PBE+rVV10L run on hcp metallic lead finished: lowest optical phonon at the zone centre (negative if imaginary) = 27.30 cm⁻¹
PET-OMat-S (machine-learned potential) run on PtGaAl (space group R-3m) finished: lowest optical phonon at the zone centre (negative if imaginary) = 58.86 cm⁻¹
PBEsol run on argutite (germanium oxide), -0.8% uniaxial strain along [100] finished: lowest optical phonon at the zone centre (negative if imaginary) = 151.0 cm⁻¹, mean electronic relative permittivity = 4.397, long-wavelength refractive index (mean over directions) = 2.097 [observed: unstrained GeO2 (P42/mnm): electronic permittivity 4.1 (in the basal plane); unstrained GeO2 (tetragonal, rutile, P42/mnm): refractive index 2.05]
PBEsol run on t-tellurium finished: lowest optical phonon at the zone centre (negative if imaginary) = 82.27 cm⁻¹
PBEsol run on ZrTi3O8 (space group P2/m), -3% biaxial strain in the (010) plane finished: lowest optical phonon at the zone centre (negative if imaginary) = -112.0 cm⁻¹, mean electronic relative permittivity = 7.239, long-wavelength refractive index (mean over directions) = 2.690
PBE run on In2AlSbAs2 (space group Imm2) finished: lowest optical phonon at the zone centre (negative if imaginary) = 45.29 cm⁻¹
PBEsol run on In3Al2P4Sb (space group Cm) finished: lowest optical phonon at the zone centre (negative if imaginary) = 55.46 cm⁻¹
MACE-MPA-0 (machine-learned potential) run on Ga2B2AsSb3 (space group Pm) finished: lowest optical phonon at the zone centre (negative if imaginary) = 49.06 cm⁻¹
MACE-MPA-0 (machine-learned potential) run on CoCu (space group R-3m) finished: lowest optical phonon at the zone centre (negative if imaginary) = 119.5 cm⁻¹
PBE run on CoAl2 (space group Cmmm) finished: lowest optical phonon at the zone centre (negative if imaginary) = -101.7 cm⁻¹
PBE run on TaW2 (space group Fmmm), +0.75% biaxial strain in the (001) plane finished: lowest optical phonon at the zone centre (negative if imaginary) = 117.9 cm⁻¹
r²SCAN+rVV10 run on TeSe (space group P3221) finished: lowest optical phonon at the zone centre (negative if imaginary) = 44.91 cm⁻¹
PBEsol run on rutile-type zirconium oxide finished: lowest optical phonon at the zone centre (negative if imaginary) = 114.5 cm⁻¹
PBE+D3(BJ) run on cubic BiAlO3 finished: lowest optical phonon at the zone centre (negative if imaginary) = -159.4 cm⁻¹, mean electronic relative permittivity = 7.996, long-wavelength refractive index (mean over directions) = 2.828, birefringence (extraordinary less ordinary index) = 0.000
MACE-MPA-0 (machine-learned potential) run on CoNiAl2 (space group Imm2) finished: lowest optical phonon at the zone centre (negative if imaginary) = 120.4 cm⁻¹
PBE run on MoSiC2 (space group P-4m2) finished: lowest optical phonon at the zone centre (negative if imaginary) = 200.8 cm⁻¹